Compound  Symmetry  Case  Theory  Remark  Result  measured
trigonal Mo3 Nb1 S7 Se1  No. 156  -  rVV10  -  density of states within about 0.4 eV of the Fermi level 0.219 states/eV per atom  -
rhombohedral Ba6 Ni5 O15  No. 155  -  SCAN+rVV10  -  net magnetic moment 0.08 μB/atom  -
monoclinic ordered Cs0.5Rb0.5O  No. 15  -  PBEsol  -  volume 23.5 Å³/atom  -
hexagonal Fe1 Ga1 Sn1 Zr6  No. 174  -  mBEEF  -  density of states within about 0.2 eV of the Fermi level 1.080 states/eV per atom  -
LiZnIn2  R-3m  -  LDA  doubtful  mean Fermi velocity 8.613 10⁵ m/s  -
trigonal N2 Te1 Ti2  No. 164  -  HSE06  -  calculated band gap 0.00 eV  -
monoclinic Cl2 O1 W1  No. 12  -  OFR2  -  calculated band gap 0.00 eV  -
rhombohedral Ni1 Pt2 Si3  No. 160  -  r2SCAN  -  lattice constant a 3.778 Å; lattice constant c 22.35 Å; density 9.612 g/cm³; mean distance to the nearest neighbour 2.365 Å; shortest distance from Pt to its first shell of neighbours 2.342 Å; longest distance from Pt to its first shell of neighbours 2.697 Å  -
cubic ordered Mg0.5Zn0.5Pt3  No. 225  -1.6% biaxial strain parallel to (111)  r2SCAN  -  volume 14.7 Å³/atom  -
C6H4BrNO  P21  at 8 GPa  r2SCAN+D4  -  calculated band gap 0.91 eV  -
monoclinic Fe2 Ni3 Pd3  No. 6  +1.5% (001) biaxial strain, out-of-plane dimension fixed  AM05  -  net magnetic moment 1.06 μB/atom  -
tetragonal Ag1 Pd1 Sr2  No. 123  -  r2SCAN  -  formation energy -0.40 eV/atom  -
HfTa2AlC4  P1  P1 order with 58% unlike pairs  r2SCAN  -  density 11.49 g/cm³; mean distance to the nearest neighbour 2.198 Å; lattice constant a 5.459 Å; lattice constant b 6.310 Å; lattice constant c 6.318 Å  -
hexagonal Ba2 Cl2 P1 Tl1  No. 187  +1.5% biaxial strain parallel to (0001)  MS2  -  mean electron effective mass 0.44 m_e  -
orthorhombic O2 V1  No. 63  +0.75% biaxial strain parallel to (001)  PBEsol  -  volume 11.6 Å³/atom  unstrained O2 V1 (P21/c): volume = 9.84 Å³/atom (diffraction)
monoclinic ordered NaBa0.5Sr0.5BO3  No. 8  +1% biaxial strain parallel to (100)  r2SCAN  doubtful  hole mass (harmonic mean over directions) 2.367 m_e  -
rhombohedral Cu1 In1 S1 Te1  No. 160  -  optB88-vdW  -  density of states within about 0.2 eV of the Fermi level 0.318 states/eV per atom  -
rhombohedral ordered Cd0.6Hg0.4Se0.2Te0.8  No. 160  -  SevenNet-0 (machine-learned potential)  -  shear modulus (Hill average) 9.73 GPa; Young's modulus (Hill average) 26.72 GPa; elastic constant C11 50.39 GPa; elastic constant C12 28.47 GPa; elastic constant C13 26.11 GPa; elastic constant C33 54.64 GPa  -
tetragonal Ca2 Ni1 O4  No. 139  AFM, alternating (110) planes  r2SCAN  -  density 4.237 g/cm³; mean distance to the nearest neighbour 1.987 Å  -
orthorhombic Cu2 O5 Sr2  No. 55  uniaxial strain ∥ [100]: -2.4%  r2SCAN  -  volume 12.1 Å³/atom  -
monoclinic WO3  No. 14  -  HISS  -  mean electron effective mass 0.45 m_e  electron mass = 0.9 m_e (298 K, approximate value)
W2Ru5Co  Amm2  -  r2SCAN  -  lattice constant a 4.292 Å; lattice constant b 5.422 Å; lattice constant c 9.374 Å; density 14.19 g/cm³; mean distance to the nearest neighbour 2.646 Å  -
monoclinic Cu1 Se3 Sn1 Sr1  No. 11  -  HSE06  doubtful: it includes the strain energy of another functional's geometry  formation energy -0.92 eV/atom  -
monoclinic Nb3 Se5 Te1  No. 8  -  rVV10  -  formation energy -0.73 eV/atom  -
rhombohedral Mg2 Ni9 Sc1  No. 166  +1% biaxial strain parallel to (0001)  PBEsol  -  volume 12.6 Å³/atom  -
rhombohedral Mg1 N1 Se3  No. 148  -  rev-vdW-DF2  -  density of states within about 0.2 eV of the Fermi level 0.166 states/eV per atom  -
tetragonal Ba1 Ge2 Mn2  No. 139  AFM, alternating (100) planes  vdW-DF2  -  density of states within about 0.4 eV of the Fermi level 0.681 states/eV per atom; largest spin moment on one atom 3.085 μB; energy relative to the ferromagnetic start -12.30 meV per Mn atom  Ba1 Ge2 Mn2 (I4/mmm): ordered moment = 3.66 μB (for Mn, 2 K, neutron powder diffraction)
Ge6Se5Te  C2/m  -  MACE-MPA-0 (machine-learned potential)  -  formation energy -0.19 eV/atom  -
orthorhombic Cu3 Ti2  No. 63  +3% [001]/[100] shear strain  r2SCAN  -  density of states within about 0.2 eV of the Fermi level 0.520 states/eV per atom; spin polarisation near the Fermi level 17.64 %; largest spin moment on one atom 0.580 μB; energy relative to the unstrained cell 2.342 meV/atom; shear stress 1.840 GPa  -
tetragonal Ag2 Co1 Cu2  No. 139  -  r2SCAN  -  volume 13.8 Å³/atom  -
trigonal Al5 Ni1  No. 164  -  PBEsol  -  bulk modulus 98 GPa  -
monoclinic Bi1 Mn2 Na3 O6  No. 5  +2.25% biaxial strain parallel to (001)  mBJ  -  largest spin moment on one atom 3.578 μB  -